formula & symmetry & system & theory & remark & calculated band-gap energy [eV] & observed \\
\hline
zinc silicon nitride (ZnSiN$_{2}$) & R3m, #160 & - & r2SCAN+rVV10 & - & 1.15 & - \\
Hf$_{3}$S$_{4}$Se$_{2}$ & C2/m, #12 & freestanding sheet, 2-layer & GLLB-SC & - & 1.54 & - \\
orthorhombic indium monosulfide(001) surface & - & 3.9 Å thick & HSE06@PBE & - & 2.10 & bulk InS (orthorhombic, Pnnm): band gap = 2.11 eV (single crystal, 10 K, optical absorption) \\
ordered SnS$_{0.5}$Se$_{0.5}$ & Amm2, #38 & - & DFT-LDA & - & 0.18 & - \\
HfNb$_{2}$TiO$_{8}$ & Pmmm, #47 & - & HSE06 hybrid DFT & - & 0.00 & - \\
ordered Sc$_{0.5}$In$_{0.5}$N(110) surface & P4/mmm, #123 & 6.8 Å thick & revPBE & - & 0.00 & - \\
TiPI & P3m1, #156 & - & LDA (VWN) & - & 0.59 & - \\
Sn3Se2Te & Immm & (100) surface, 4.4 Å film & HSE06 hybrid DFT & - & 1.31 & - \\
ordered Cs$_{0.5}$Li$_{0.5}$Br(100) surface & P4/nmm, #129 & 15.7 Å thick & DFT (PBEsol) & - & 4.36 & - \\
calcium disilicide (CaSi$_{2}$) & - & (11$\bar{2}$0) thin film, with a thickness of about 12 Å & DFT (PBEsol) & - & 0.00 & - \\
ScInAl$_{2}$O$_{6}$ & R3, #146 & - & DFT (PBEsol) & - & 3.43 & - \\
Hf3Rh3Si2Ge & P-6 & - & DFT-LDA & - & 0.00 & - \\
Sn$_{2}$AsPCl$_{2}$ & Pm, #6 & freestanding sheet, 2-layer & SCAN & - & 0.56 & - \\
ordered FeGe$_{0.5}$Si$_{0.5}$(001) surface & P2$_{1}$, #4 & 9.2 Å thick & DFT (PBE) & - & 0.00 & - \\
Sn$_{2}$SiGeO$_{8}$ & Imm2, #44 & - & PBE0@PBE & - & 4.25 & - \\
zinc-blende SiGe & F-43m & - & DFT (PBE) & - & 0.61 & Si0.5Ge0.5 (alloy, amorphous): optical gap = 1.45 eV (film, hydrogenated a-Si,Ge:H, about 50 at.% Ge, glow discharge, Tauc plot) \\
hafnon (hafnium orthosilicate) & - & (110)-oriented surface, 7.0 Å thick & HSE06@PBE & - & 5.96 & bulk HfSiO4 (amorphous): band gap = 6.0 eV \\
ordered In$_{0.5}$Al$_{0.5}$N & I$\bar{4}$2d, #122 & - & PBE0@PBE & - & 2.97 & In0.5Al0.5N (alloy, wurtzite, P63mc): optical gap = 2.56 eV (film, sputtered on sapphire, degenerate n-type 10^20-10^21 cm-3, Burstein-Moss shifted) \\
CuZn$_{3}$(0001) surface & P6$_{3}$/mmc, #194 & 8.6 Å thick & DFT (PBEsol) & - & 0.00 & - \\
MgHg$_{3}$S$_{2}$O$_{2}$ & P3m1, #156 & - & PW91 & - & 0.00 & - \\
trirutile-type magnesium tantalate(100) surface & - & 7.1 Å thick & HSE06@PBE & - & 5.17 & MgTa2O6 (P42/mnm): optical gap = 4.28 eV (at an unstated temperature, from the absorption edge in transmission, on a single crystal) \\
MoTeSe & C2/m, #12 & freestanding sheet, 1-layer-thick film & HSE06@PBE & - & 1.72 & - \\
Cu$_{2}$WS$_{2}$Se$_{2}$ & Fmm2, #42 & freestanding sheet, 2-layer & DFT-LDA & - & 1.17 & - \\
K3P & P63/mmc & (0001) surface, 5.1 Å film & HSE06@PBE & - & 0.76 & - \\
stannic oxide (SnO$_{2}$) & P3$_{1}$21, #152 & - & HSE03 & - & 3.21 & SnO2 (rutile, P42/mnm): band gap = 3.5 eV \\
marcasite FeTe2 & Pnnm & - & DFT-LDA & doubtful: the gap is so narrow that the bands may be crossed or inverted & 0.03 & band gap = 0.35 eV (electrical transport) \\
Cd2ZnSTe2 & Imm2 & - & r2SCAN meta-GGA & - & 1.03 & - \\
rock-salt SrTe & Fm-3m & (110) surface, 7.1 Å film & HSE06+D3(BJ) & - & 1.65 & bulk SrTe (Fm-3m): smallest direct gap = 3.6 eV (optical spectroscopy) \\
SnGeO4 & I-4m2 & (100) surface, 7.8 Å film & HSE06@PBE & - & 3.27 & - \\
ZrSeTe & - & freestanding sheet & HSE06 hybrid DFT & - & 0.23 & - \\
MgO & - & (0001) film, about 11 Å thick & HSE06@PBE & - & 4.88 & - \\
B19 TiPt(001) surface & - & 19.3 Å thick & DFT (PBEsol) & - & 0.00 & - \\